DFT results

Q: What does PET-MAD-S 1.6 (machine-learned potential) give for HfRu2P2 (I4/mmm) (remark: without LO-TO splitting)?
A: The highest phonon wavenumber at q = 0 (without LO–TO splitting) is 547 cm^-1.

Q: What does rVV10 give for MoTlOCl4 (C2) (+1.5% biaxial strain in the (100) plane, other dimensions held) (remark: without LO-TO splitting)?
A: The highest phonon wavenumber at q = 0 (without LO–TO splitting) is 853 cm^-1.

Task: estimate the r2SCAN meta-GGA result for ceria (CeO2) (Fm-3m) (+1% biaxial strain parallel to (001)) (remark: without LO-TO splitting).
Answer: highest phonon wavenumber at q = 0 (without LO–TO splitting) 441 cm^-1
As measured, unstrained CeO2 (cubic fluorite, Fm-3m) has a highest zone-centre phonon of 464 cm⁻¹ (ceramic, 300 K, Raman scattering).

Q: What does HSE06 hybrid DFT give for ordered Cd0.5Hg0.5MnTe2 (P3m1) (constrained to the CdHgZn2Te4 lattice) (remark: without LO-TO splitting)?
A: The highest phonon wavenumber at q = 0 (without LO–TO splitting) is 207 cm^-1.

Q: What does PET-OMat-S (machine-learned potential) give for YScB4 (P6/mmm) (remark: without LO-TO splitting)?
A: The highest phonon wavenumber at q = 0 (without LO–TO splitting) is 702 cm^-1.

Task: estimate the rVV10 result for ordered PtTeS0.25Se0.75 (Cm) (remark: without LO-TO splitting).
Answer: highest phonon wavenumber at q = 0 (without LO–TO splitting) 262 cm^-1

Q: What does r2SCAN meta-GGA give for Lu2InSn3O6 (C2/m) (-3% biaxial strain parallel to (010)) (remark: without LO-TO splitting)?
A: The highest phonon wavenumber at q = 0 (without LO–TO splitting) is 599 cm^-1.

Q: What does DFT (PBEsol) give for Nb3Ni (Pm-3n) (remark: without LO-TO splitting)?
A: The highest phonon wavenumber at q = 0 (without LO–TO splitting) is 276 cm^-1.

Q: What does DFT (PBEsol) give for In2Al (I4/mcm) (remark: without LO-TO splitting)?
A: The highest phonon wavenumber at q = 0 (without LO–TO splitting) is 353 cm^-1.

Task: estimate the r2SCAN meta-GGA result for ordered BeHg2Te0.5Se2.5 (Cm) (-4.5% biaxial strain parallel to (001)) (remark: without LO-TO splitting).
Answer: highest phonon wavenumber at q = 0 (without LO–TO splitting) 536 cm^-1

Task: estimate the SevenNet-0 (machine-learned potential) result for WIr2Ni (I4/mmm) (remark: without LO-TO splitting).
Answer: highest phonon wavenumber at q = 0 (without LO–TO splitting) 144 cm^-1

Q: What does r2SCAN meta-GGA give for B2PSb (R3m) (at 4 GPa) (remark: without LO-TO splitting)?
A: The highest phonon wavenumber at q = 0 (without LO–TO splitting) is 794 cm^-1.